Calculated properties

LDA gives intermetallic CaCdMn2Bi4 in Pmm2, orthorhombic a N(E) within ~0.2 eV of EF of 0.616 states/eV per atom, a spin polarization around the Fermi energy of 2.88 % and a maximum atom-resolved spin moment of 3.340 μ_B.
SCAN gives the zirconium indium nitride Zr3InN4 in Pm-3m, cubic a N(E) within ~0.2 eV of EF of 0.278 states/eV per atom.
LDA (VWN) gives the hafnium niobium nitride HfNb2N3 in P-3m1, trigonal a N(E) within ~0.2 eV of EF of 0.421 states/eV per atom.
r2SCAN gives the tantalum niobium nitride TaNb4N5 in P-6m2, hexagonal (+1.2% isotropic strain within the (11-20) plane) a N(E) within ~0.2 eV of EF of 0.058 states/eV per atom, an E_strain of 7.330 meV/atom and an average in-plane stress (tensile positive) of 8.840 GPa.
PBE gives rutile MoO2 in P4_2/mnm, tetragonal ([001] axis strained by +3.6%, remaining dimensions unchanged) (remark: doubtful) a N(E) within ~0.2 eV of EF of 0.236 states/eV per atom and a spin polarization around the Fermi energy of 89.38 %.
rSCAN predicts that hcp Ni in P63/mmc (+1.5% biaxial strain in the (0001) plane) has a N(E) within ~0.2 eV of EF of 1.956 states/eV per atom, a spin polarization around the Fermi energy of -85.76 % and a maximum atom-resolved spin moment of 0.733 μ_B. In the lab, unstrained Ni (Fm-3m) shows an ordered moment of 0.6 μB (for Ni, reduced to saturation at 0 K).
LDA predicts that intermetallic Fe2CoPd in Pmmm, orthorhombic has a N(E) within ~0.2 eV of EF of 1.133 states/eV per atom, a mean Fermi speed of 2.644 10⁵ m/s, a spin polarization around the Fermi energy of -57.20 % and a maximum atom-resolved spin moment of 2.651 μ_B.
PBE gives intermetallic PtCuAl in F-43m, cubic a N(E) within ~0.2 eV of EF of 0.424 states/eV per atom and a mean Fermi speed of 8.759 10⁵ m/s.
PBE+D3(BJ) gives Nb2O3Se in P3m1 (-1.5% biaxial strain in the (0001) plane) a N(E) within ~0.2 eV of EF of 1.046 states/eV per atom, an E_strain of 8.806 meV/atom and an average in-plane stress (tensile positive) of -6.469 GPa.
LDA predicts that the tantalum vanadium telluride TaVTe8 in P422, tetragonal (+3.6% isotropic strain within the (110) plane) has a N(E) within ~0.2 eV of EF of 0.370 states/eV per atom, a spin polarization around the Fermi energy of 8.57 % and a maximum atom-resolved spin moment of 0.395 μ_B.
LAK gives L12 ScPd3 in Pm-3m a N(E) within ~0.2 eV of EF of 0.498 states/eV per atom.
PBE predicts that Li3Al2Bi2 in C2/m (+2% biaxial strain in the (010) plane, other dimensions held) has a N(E) within ~0.2 eV of EF of 0.235 states/eV per atom.
LDA predicts that NbPtS4 in P2/m (at 1 GPa) has a N(E) within ~0.2 eV of EF of 0.621 states/eV per atom.
PBE gives the barium aluminum lead oxide BaAl2PbO6 in P4/mmm, tetragonal a N(E) within ~0.2 eV of EF of 0.542 states/eV per atom.
WC gives intermetallic CoNiAl in P3m1, trigonal (-2.25% isotropic strain within the (10-10) plane) a N(E) within ~0.2 eV of EF of 1.059 states/eV per atom, a mean Fermi speed of 2.195 10⁵ m/s, a spin polarization around the Fermi energy of -32.31 % and a maximum atom-resolved spin moment of 0.824 μ_B.
r2SCAN gives STeTi in P-6m2, hexagonal a N(E) within ~0.2 eV of EF of 0.617 states/eV per atom, a spin polarization around the Fermi energy of 31.95 % and a maximum atom-resolved spin moment of 0.162 μ_B.